LuScSb [I4/mmm]
functional: HSE06
density of states within about 0.2 eV of the Fermi energy: 0.728 states/eV per atom

rhombohedral AuNi [R-3m], lattice fixed to that of PtAu
functional: MS-B86bl
density of states within about 0.2 eV of the Fermi energy: 1.263 states/eV per atom
average Fermi velocity: 3.072 10⁵ m/s
spin polarization near the Fermi level: -74.35 %
maximum atom-resolved spin moment: 0.796 μ_B

tetragonal AgZr<sub>2</sub>Hf [P4/mmm]
functional: LAK
density of states within about 0.2 eV of the Fermi energy: 0.756 states/eV per atom
average Fermi velocity: 2.804 10⁵ m/s

orthorhombic Co<sub>2</sub>Y<sub>2</sub>Mg<sub>3</sub> [Cmmm], strained +1.2% in shear between [100] and [010]
functional: r2SCAN+rVV10
density of states within about 0.2 eV of the Fermi energy: 0.662 states/eV per atom

cubic Co<sub>4</sub>RuZr [F-43m], biaxially strained by -1% in the (001) plane
functional: r2SCAN
density of states within about 0.2 eV of the Fermi energy: 0.952 states/eV per atom
spin polarization near the Fermi level: -51.20 %
maximum atom-resolved spin moment: 1.723 μ_B

trigonal Sn<sub>2</sub>In<sub>3</sub>Pd<sub>4</sub>Sb [P3m1]
functional: PBEsol
density of states within about 0.2 eV of the Fermi energy: 0.341 states/eV per atom

orthorhombic NiEu [Cmcm]
functional: optPBE-vdW
remark: doubtful: the average over energy may be far from the value at the Fermi level itself, and can even change the other way
density of states within about 0.2 eV of the Fermi energy: 3.592 states/eV per atom

orthorhombic AuPt<sub>5</sub> [Cmmm], lattice fixed to that of Pt<sub>5</sub>Ni
functional: LDA
density of states within about 0.2 eV of the Fermi energy: 1.342 states/eV per atom

hexagonal PtZrSi [P6<sub>3</sub>mc]
functional: r2SCAN
density of states within about 0.2 eV of the Fermi energy: 0.227 states/eV per atom

tetragonal Pd<sub>4</sub>NiPt<sub>5</sub> [P4/mmm]
functional: TASK
density of states within about 0.2 eV of the Fermi energy: 1.135 states/eV per atom
spin polarization near the Fermi level: -42.85 %
maximum atom-resolved spin moment: 1.057 μ_B

NiAs-type SnIr
functional: revTPSS
density of states within about 0.2 eV of the Fermi energy: 0.377 states/eV per atom
average Fermi velocity: 8.083 10⁵ m/s

orthorhombic CoPtMo [Cmmm]
functional: HISS+SOC
density of states within about 0.2 eV of the Fermi energy: 0.530 states/eV per atom

tetragonal Ni<sub>3</sub>Mn [I4/mmm]
functional: PBEsol
density of states within about 0.2 eV of the Fermi energy: 1.322 states/eV per atom
spin polarization near the Fermi level: 11.19 %
maximum atom-resolved spin moment: 2.973 μ_B
experiment: Ni3Mn (alloy, Pm-3m): ordered moment 3.2 μB (for Mn, Neutron diffraction)

orthorhombic AlBiPAs [Pmm2]
functional: rVV10
density of states within about 0.2 eV of the Fermi energy: 0.270 states/eV per atom

orthorhombic CoIrZr [Imma], biaxially strained by -1.5% in the (010) plane
functional: PBEsol
density of states within about 0.2 eV of the Fermi energy: 1.116 states/eV per atom
energy difference ΔE with respect to the unstrained lattice: 9.968 meV per atom
direction-averaged in-plane stress σ<sub>ip</sub> (positive for tension): -7.236 GPa

orthorhombic VMnO<sub>4</sub> [Cmmm]
functional: PBEsol
remark: doubtful
density of states within about 0.2 eV of the Fermi energy: 0.492 states/eV per atom
spin polarization near the Fermi level: -28.24 %
maximum atom-resolved spin moment: 2.588 μ_B